Computed values

| Formula | Symmetry | Case | Theory | Remark | Formation energy from the elements [eV atom⁻¹] | observed |
|---|---|---|---|---|---|---|
| ZrTiSe2S2 | P2/m | - | MACE-MPA-0 (machine-learned potential) | doubtful: it includes the strain energy of another functional's geometry | -1.30 | - |
| rhombohedral Ga4 In3 P7 | #160 | - | HSE06 | - | -0.40 | - |
| trigonal Al8 Mo1 Ni1 Ta2 | #156 | - | TM | doubtful: it includes the strain energy of another functional's geometry | -0.27 | - |
| Y4CoPd | C2/c | - | HSE06 | doubtful: it includes the strain energy of another functional's geometry | -0.30 | - |
| monoclinic Hf4 Mn1 Zn5 Zr2 | #8 | - | optPBE-vdW | doubtful: it includes the strain energy of another functional's geometry | -0.22 | - |
| tetragonal Ru5 Sc4 W1 | #123 | - | OFR2 | doubtful: it includes the strain energy of another functional's geometry | -0.43 | - |
| orthorhombic Co4 Ni3 Pt3 | #65 | - | PET-OMat-S (machine-learned potential) | - | -0.09 | - |
| BiSbSeTe2 | R-3m | sheet, 1 layer | MS0 | doubtful: it includes the strain energy of another functional's geometry | -0.18 | - |
| rhombohedral Al1 B2 Ba1 Ga1 O7 | #146 | - | AM05 | doubtful: it includes the strain energy of another functional's geometry | -2.63 | - |
| hexagonal Al3 Hf2 Ti1 | #194 | - | PBEsol | - | -0.37 | - |
| SnNbVS6 | P3m1 | - | rVV10 | - | -0.82 | - |
| Ir2RhAl4 | P2/m | - | PBEsol | - | -0.82 | - |
| tetragonal C1 N1 Nb1 Zr1 | #99 | - | r2SCAN+D3(BJ)-ATM | doubtful: it includes the strain energy of another functional's geometry | -1.24 | - |
| tetragonal Ag1 Br4 Cs2 Li1 | #99 | - | MACE-MPA-0 (machine-learned potential) | - | -1.51 | - |
| CaMoO4 | I41/amd | - | PBEsol | - | -2.56 | CaMoO4 (I41/a): formation enthalpy -1546 kJ/mol (298 K, Kubaschewski's thermochemical tables) |
| cubic ordered In0.25Ga0.75As | #221 | - | HSE06 | - | -0.03 | - |